Computed values

## PbBr$_{2}$ [Cmce], (001) biaxial strain, ε = +1%
rev-vdW-DF2 results
mean atomic volume: 36 A^3/atom
lab value: unstrained PbBr2 (Pnma): volume = 30.34 Å³/atom (diffraction)